First-principles data

Calculations on rock-salt PrN (Fm-3m) with r2SCAN+rVV10 yield an atomic volume of 17.6 Å3/atom. Experimentally, it has a volume of 17.07 Å³/atom (diffraction).
Calculations on intermetallic Mg2CoZn3 (R-3m) with r2SCAN yield a CIELAB chroma of 4, a CIELAB L* of 83.9, a colour coordinate a* of 1, a colour coordinate b* of 4, a smallest principal plasma frequency ħω_p of 3.26 eV and an intermediate-to-maximum principal plasma frequency ratio of 0.77.
With G₀W₀@r2SCAN, we obtain for Ba3NiIr2O9 (barium nickel iridium oxide) (P6_3/mmc) (start: r²SCAN) a G_0W_0(r²SCAN) QP spectral weight Z at the Fermi energy of 0.52, a band narrowing at EF from r2SCAN to G0W0 of 0.00 % and a r2SCAN+G0W0 occupied QP bandwidth of 8.13 eV.
Calculations on LiSbTe2 (R-3m) with r2SCAN+rVV10 yield a formation energy per atom of -0.50 eV atom⁻¹.
Calculations on Ba4OF6 (P4_2/nmc) with r2SCAN yield a formation energy per atom of -3.90 eV atom⁻¹.
Calculations on Mn2SiO4 (Pnma) with r2SCAN+U yield a formation energy per atom of -2.53 eV atom⁻¹. Measurements on it find a formation enthalpy of -413.5 kcal/mol, or -2.562 eV/atom (tephroite, 298 K).
Calculations on CuBS2 (I-42d) with r2SCAN yield a calculated EP at the smallest direct gap of 0.00 eV.
With r2SCAN, we obtain for Th5GeAs4 (Immm) a shear elastic modulus of 53 GPa and an E of 136 GPa.
Calculations on Y2Te2Se (P-3m1) with HSE06+D3 yield an atomic volume of 30.4 Å3/atom.
With r2SCAN+rVV10, with independent particles, we obtain for SrIr2Sn2 (P4/nmm) (gap: HSE06) a film thickness required to reach an optical density of 3 at 193 nm of 64 nm, a n (film, λ = 193 nm) of 1.95 and an imaginary refractive index k of the film at 193 nm of 1.65.
With r2SCAN+U+V, we obtain for CuMnO2 (C2/m) (element: Mn) an average linear-response Hubbard U (r2SCAN) of 7.00 eV and a mean linear-response V (metal–ligand, r2SCAN) of 1.19 eV.
Calculations on intermetallic AcMg2Cu (Cmcm) with r2SCAN yield a shear elastic modulus of 25 GPa and an E of 62 GPa.
With r2SCAN, we obtain for the (001) surface of ThCo2B2 (I4/mmm) (no spin) a surface energy of 1.98 J/m2.
With isotropic Eliashberg theory in r2SCAN, we obtain for Y2Zr2N3 (R-3m) (spin-orbit: if heavy) an isotropic Eliashberg Tc (r2SCAN, SOC-corrected where applicable) of 5.4 K.
Calculations on MgHg4Te5 (magnesium mercury telluride) (I-4) (carriers: holes, per-atom: 0.05) with r2SCAN yield a r2SCAN-calculated critical temperature for superconductivity at a hole doping level of 0.05 per atom of 0.0 K, a Tc (anisotropic, r2SCAN, 0.05 holes/atom) of 0.0 K, a λ (r2SCAN, 0.05 holes/atom) of 0.182 and a logarithmic average frequency of the Eliashberg function α²F(ω) from r2SCAN with 0.05 doped holes per atom of 5.2 meV.
Calculations on Tl2GeS3 (P-1) with r2SCAN's bands fitted to HSE06's (with spin-orbit coupling) yield an Eg used (HSE06+SOC) of 2.53 eV.